First-principles data

| crystal | space group | system | theory | remark | result | observed |
|---|---|---|---|---|---|---|
| wurtzite ZnSe | P63mc | (11-20) surface, 6.0 Å film | LDA | - | surface formation energy 0.57 J/m^2 | ZnSe (F-43m): surface energy 0.6 J/m² ((110) face, fracture energy, fracture experiments) |
| chalcopyrite MgSiP2 | I-42d | (110) surface, 4.1 Å film | PBE | - | CBM depth below vacuum 4.22 eV | - |
| rhombohedral CuCrS2 | R3m, #160 | - | PBE | - | maximum local spin moment 2.708 μ_B | ordered moment 2.37 μB (for Cr, by neutron diffraction) |
| CoNiSi4 | P4/mmm | Ag substituting for Ni, 1 in 4 | PBE | - | ΔE_sub 3.29 eV | - |
| cubic RbZnF3 | - | - | r²SCAN | - | unit cell dimension a 4.107 Å | a = 4.11 Å (cubic perovskite, low-temperature phase) |
| tetragonal GaTe | I4/mcm, #140 | - | r²SCAN | - | atomic volume 28.6 Å³/atom | GaTe (C2/m): volume 29.94 Å³/atom (diffraction) |
| BaSrF2I2 | - | 2D sheet | PBE+D3(BJ) | - | valence band maximum below the vacuum level 6.76 eV | - |
| ordered PtGe0.5Si0.5 | - | film with its surfaces parallel to the (100) planes, ~8 Å slab cut parallel to {110} of the tetragonal parent structure, with Sn occupying the outermost Ge sites | PBE | - | DOS within ~0.2 eV of E_F 0.366 states/eV per atom | - |
| YScInN3 | P3m1 | Hg substituting for In, 1 in 4 | r²SCAN | - | total spin moment per cell 0.999 μ_B; maximum local spin moment 0.102 μ_B | - |
| orthorhombic CoNiAl2 | Pmma, #51 | (100) surface, film thickness 6.1 Å | r²SCAN | - | work function Φ 4.95 eV | - |
| cubic Sr2LaIn | Fm-3m, #225 | - | PET-MAD-S 1.6 (machine-learned potential) | doubtful: the cell and its end members may not have kept one structure | Sr3In–La3In mixing energy (Fm-3m endmembers as reference) 174.4 meV/atom | - |
| rhombohedral Pd2AuCu3Sn6 | R3, #146 | - | PET-MAD-S 1.6 (machine-learned potential) | - | G_Hill 24.53 GPa; VRH Young's modulus 67.32 GPa; elastic stiffness c11 111.0 GPa; elastic stiffness c12 89.88 GPa; elastic stiffness c13 59.14 GPa; elastic stiffness c33 150.8 GPa | - |